First-principles data

1. trigonal Ga2BP3 (space group P3m1, No. 156), +2.4% uniaxial strain along [0001]: PBEsol on HSE06 bands with spin–orbit coupling hole mobility at room temperature averaged over x, y and z 446.8 cm²/Vs, longitudinal hole mobility μ_h (along the stress, T = 300 K) 192.9 cm²/Vs, average hole mobility perpendicular to the stress at room temperature 573.8 cm²/Vs
2. hexagonal Y2Ni2Te (space group P-6m2, No. 187), +2% biaxial strain in the (0001) plane, other dimensions held: DFT (PBEsol) lowest zone-centre optic mode frequency (negative when imaginary) 77.85 cm^-1
3. trigonal ordered VS0.5SeTe0.5 (space group P3m1, No. 156): r²SCAN+SOC density of states within about 0.2 eV of the Fermi energy 0.553 states/eV per atom, largest atomic spin magnetic moment 1.494 μ_B, maximum absolute site-resolved orbital moment m_orb 0.037 μ_B
4. monoclinic K2ThCu2S4 (space group C2/m, No. 12), at 3 GPa: HSE06 hybrid DFT (remark: without LO-TO splitting) highest optical phonon frequency at Γ 323 cm^-1
5. tetragonal BaMg4Ge3 (space group P4/mmm, No. 123): r2SCAN meta-GGA volume per atom 23 Å³/atom
6. hexagonal GaAl5 (space group P-6m2, No. 187): DFT-LDA density of states within about 0.2 eV of the Fermi energy 0.363 states/eV per atom
7. trigonal CdHg2Zn3S6 (space group P3m1, No. 156): DFT (PBEsol) lowest zone-centre optic mode frequency (negative when imaginary) 20.19 cm^-1, lattice contribution to the thermal conductivity normal to the c axis at room temperature 2.137 W/mK
8. tetragonal CaCu2Sn (space group P4/mmm, No. 123), on the lattice of CaPd2Sn: HSE06 hybrid DFT density of states within about 0.2 eV of the Fermi energy 0.374 states/eV per atom, average Fermi velocity 8.059 10⁵ m/s
9. rhombohedral RbLi2PBr6 (space group R-3, No. 148): DFT-LDA (remark: doubtful) effective mass of electrons 0.70 m_0
10. NiAs-type NbS (space group P63/mmc), +1.5% biaxial strain in the (10-10) plane: MACE-MPA-0 (machine-learned potential) (remark: without LO-TO splitting) highest optical phonon frequency at Γ 361 cm^-1
11. TiVP (space group P-62m): HSE06 hybrid DFT (remark: doubtful: it includes the strain energy of another functional's geometry) heat of formation -1.1 eV atom⁻¹
12. In3AlSbP3 (space group Pmm2): rev-vdW-DF2 (remark: without LO-TO splitting) highest optical phonon frequency at Γ 381 cm^-1
13. orthorhombic K3AuO2 (space group Ibam, No. 72): DFT (PBEsol) lowest zone-centre optic mode frequency (negative when imaginary) 47.05 cm^-1, mean high-frequency relative permittivity 3.712, zero-frequency electronic refractive index (directional average) 1.927
14. monoclinic Zn3PI3 (space group Pm, No. 6): DFT (PBEsol) heat of formation -0.6 eV atom⁻¹
15. tetragonal HfZr4Ag (space group P4/mmm, No. 123): PET-MAD-S 1.6 (machine-learned potential) elastic stiffness constant C44 58.31 GPa, Poisson's ratio (Voigt–Reuss–Hill average) 0.328, longitudinal sound speed in the polycrystalline material 3.927 km/s, v_t (polycrystal) 1.988 km/s, elastic Debye temperature θ_D 236.1 K
16. trigonal Ba3OTe2 (space group P-3m1, No. 164): OFR2 theoretical electronic band gap 1.4 eV
17. Re2S2SeTe (space group P3m1): r²SCAN+rVV10 theoretical electronic band gap 0.0 eV
18. MgZn5 (space group P-6m2), on the lattice of MgAl5: r2SCAN meta-GGA mean nearest-neighbor separation 2.806 angstrom, average nearest-neighbor distance at the 12-coordinate Zn site 2.860 angstrom
19. hexagonal CaCuP (space group P63/mmc, No. 194): HISS (remark: doubtful) theoretical direct band gap 1.864 eV
20. Ba2MgCdAu4Zn2 (space group C222): optPBE-vdW density of states within about 0.4 eV of the Fermi energy 0.453 states/eV per atom, enthalpy of mixing ΔH_mix from the I-4m2 end members BaMgAu2Zn and BaCdAu2Zn -4.005 meV per atom
21. tetragonal CaCuTeF (space group P4/nmm, No. 129), +0.75% biaxial strain in the (001) plane: PBEsol+SOC volume per atom 18 Å³/atom
22. AgRhGeS4 (space group Imma): TASK theoretical direct band gap 1.371 eV
23. tetragonal HfPt2Ni (space group P4/mmm, No. 123): SG4 volume per atom 15 Å³/atom
24. rhombohedral BaRhZn2 (space group R3m, No. 160): DFT (PBEsol) elastic Debye temperature θ_D 200.8 K
25. cubic Mn2CoGa (space group F-43m, No. 216), +2.4% biaxial strain in the (001) plane: AM05 net magnetization 1.7 Bohr magnetons per atom [lab value: unstrained Mn2CoGa (F-43m): saturation moment per atom 0.495 μB (polycrystal, 5 K, SQUID)]
26. trigonal CoPt2Si6 (space group P-3m1, No. 164): HSE06 hybrid DFT theoretical electronic band gap 0.0 eV
27. Cd4Mg2STe5 (space group P3m1): r2SCAN meta-GGA lattice constant a 4.524 angstrom, unit-cell parameter c 22.27 angstrom, density 4.916 g/cm^3, mean nearest-neighbor separation 2.748 angstrom
28. rhombohedral CdZr2N (space group R3m, No. 160): rSCAN theoretical electronic band gap 0.0 eV
29. monoclinic ordered Ca2SnTe0.5Se2.5 (space group C2/m, No. 12): HSE06 hybrid DFT theoretical direct band gap 1.719 eV
30. orthorhombic Ca2ZnO3 (space group Immm, No. 71): r²SCAN+rVV10 heat of formation -2.6 eV atom⁻¹
31. monoclinic Ba2Al2O5 (space group C2/m, No. 12): DFT (PBEsol) bulk modulus B 112 GPa
32. trigonal ordered Mg0.5Cd0.25Hg0.25Te (space group P3m1, No. 156), -1% biaxial strain in the (0001) plane: WC volume per atom 33 Å³/atom